Within DFT (r2SCAN), B32 LiGa (biaxially strained by -3% in the (001) plane) is found to have a volume of 14.1 Å³ per atom. When unstrained LiGa (Fd-3m) is measured, the volume is 14.54 Å³/atom (diffraction). Within DFT-PBEsol, ilmenite-type magnesium metagermanate (under 4 GPa) is found to have a bulk modulus K of 196 GPa. Experiment gives MgGeO3 (ilmenite, R-3) at ambient pressure a bulk modulus of 187 GPa (powder, isothermal, K' assumed 4, cubic anvil press XRD). wurtzite magnesium selenide (P63mc) was studied in HSE06@PBE, where its theoretical smallest valence-to-conduction band gap at the same k-point equals 3.566 eV. Experimentally, MgSe (zincblende, F-43m) has a band gap of 4.0 eV. D022 titanium trialuminide (-0.8% uniaxial strain parallel to [001]) was studied in DFT (LDA), where its lowest zone-center optical phonon frequency (negative if imaginary) equals 206.5 cm^-1. Within AM05, vacancy-ordered double perovskite Cs2SnCl6 (Fm-3m) (+0.5% biaxial strain in the (001) plane) is found to have an electron effective mass m* of 0.68 m_e. Cs2Sb2Al2O7 (P-3m1) was studied in hybrid DFT (HSE06), where its theoretical smallest valence-to-conduction band gap at the same k-point equals 4.794 eV. Within WC, AlB2P2As (I-4m2) (remark: without LO-TO splitting) is found to have a top zone-centre optical mode of 693 cm^-1. wurtzite BeO (P63mc) was studied in DFT-PBEsol, where its arithmetic mean of the Voigt and Reuss shear moduli equals 154.1 GPa, its VRH Young's modulus equals 373.9 GPa, its elastic tensor component C11 equals 435.9 GPa, its elastic tensor component C12 equals 125.5 GPa and its elastic tensor component C13 equals 89.38 GPa. Experiment gives BeO (P63mc) a shear modulus of 162 GPa (bromellite, 298 K), a Young's modulus of 300 GPa (ceramic, sintered), a C11 of 470 GPa (bromellite), a C12 of 126.5 GPa (wurtzite, 298 K, ultrasonic) and a C13 of 88.48 GPa (wurtzite, single crystal, 298 K, adiabatic). Within GW (G0W0 from PBE), zinc blende boron arsenide is found to have a theoretical smallest valence-to-conduction band gap at the same k-point of 4.106 eV. In experiments on it, the smallest direct gap is 4.12 eV (298 K, ellipsometry). alane (AlH3) (R-3c) (under 6 GPa) was studied in DFT-PBEsol, where its ΔV/V equals -11.44 %. fluorite CdF2 (Fm-3m) was studied in GW (G0W0 from PBE), where its theoretical electronic band gap equals 5.39 eV. As measured, it has a band gap of 8.0 eV (approximate). Within DFT-PBE, TaSiC2 (P-4m2) is found to have a formation energy per atom of 0.18 eV/atom. Within PBEsol+SOC, zinc blende beryllium telluride (under 4 GPa) is found to have a theoretical smallest valence-to-conduction band gap at the same k-point of 3.160 eV. In the lab, BeTe (zinc blende, F-43m) at ambient pressure shows a smallest direct gap of 4.1 eV (300 K, optical reflection). InBNSb (R3m) was studied in MACE-MPA-0 (machine-learned potential), where its bulk modulus K equals 62 GPa. Within DFT-PBE, TiAgAl2 (I-4m2) is found to have an electronic DOS in a window of about ±0.2 eV centered on the Fermi energy of 0.789 states/eV per atom and a mean magnitude of the group velocity on the Fermi surface of 3.724 10⁵ m/s. Within MEAM (force field), MoSi2-type Ti2Pd (I4/mmm) (biaxially strained by -0.75% in the (001) plane) (remark: doubtful: it relaxed to a cell whose proportions differ from the given one's by over 8%; without LO-TO splitting) is found to have a top zone-centre optical mode of 262 cm^-1. rhombohedral Sb (R-3m) was studied in DFT-PBEsol (remark: doubtful), where its electronic DOS in a window of about ±0.2 eV centered on the Fermi energy equals 0.082 states/eV per atom, its directionally averaged bare plasma frequency equals 2.505 eV, its Drude plasma frequency for light polarized in the basal plane equals 2.728 eV and its product of resistivity and electron mean free path in the ab plane equals 62.94 10⁻¹⁶ Ω m². Within MS2, ordered Sn0.5Ge0.5 (P-3m1) is found to have an electronic DOS in a window of about ±0.2 eV centered on the Fermi energy of 0.201 states/eV per atom and a mean magnitude of the group velocity on the Fermi surface of 4.340 10⁵ m/s. B1 titanium monocarbide (strained +2.25% in shear between [110] and [001]) was studied in DFT-PBEsol, where its lowest zone-center optical phonon frequency (negative if imaginary) equals 527.8 cm^-1, its total EPC strength λ equals 0.193 and its conduction-electron mean free path at room temperature equals 22.47 nm. Within MEAM (force field), wurtzite aluminum nitride (P63mc) (-1.2% uniaxial strain parallel to [1-100]) is found to have an E_strained − E_unstrained of 0.865 meV per atom and a uniaxial stress (+ tensile, − compressive) of -2.197 GPa. LiCu2Ge (Fm-3m) was studied in DFT (LDA), where its volume equals 11.9 Å³ per atom. Experimentally, LiCu2Ge (Fm-3m) has a volume of 12.78 Å³/atom (diffraction). CoPtNiAl3 (P4mm) (with the lattice vectors of IrPtNiAl3) was studied in DFT-PBEsol, where its orientationally averaged ρλ figure of merit equals 10.56 10⁻¹⁶ Ω m², its product of resistivity and electron mean free path in the ab plane equals 9.559 10⁻¹⁶ Ω m² and its product of resistivity and electron mean free path along the c direction equals 13.38 10⁻¹⁶ Ω m². Within DFT (r2SCAN), TiNbC (R3m) is found to have an electronic DOS in a window of about ±0.2 eV centered on the Fermi energy of 0.700 states/eV per atom, a mean magnitude of the group velocity on the Fermi surface of 3.484 10⁵ m/s, a directionally averaged bare plasma frequency of 4.456 eV, a Drude plasma frequency for light polarized in the basal plane of 4.229 eV, a free-carrier plasma energy in the c direction of 4.880 eV and an orientationally averaged ρλ figure of merit of 10.28 10⁻¹⁶ Ω m². rock salt scandium antimonide was studied in DFT (LDA), where its volume equals 23.6 Å³ per atom. In the lab, it shows a volume of 25.14 Å³/atom (diffraction).